DFT results

We ran rev-vdW-DF2 on gamma-CuBr in No. 216 and found that its volume is 23.0 Å³ per atom. As measured, it has a volume of 23.03 Å³/atom (diffraction).

When rhombohedral MnPdTi2O6 in No. 146 is calculated with DFT (PBEsol) (remark: doubtful), the formation energy is -2.18 eV per atom.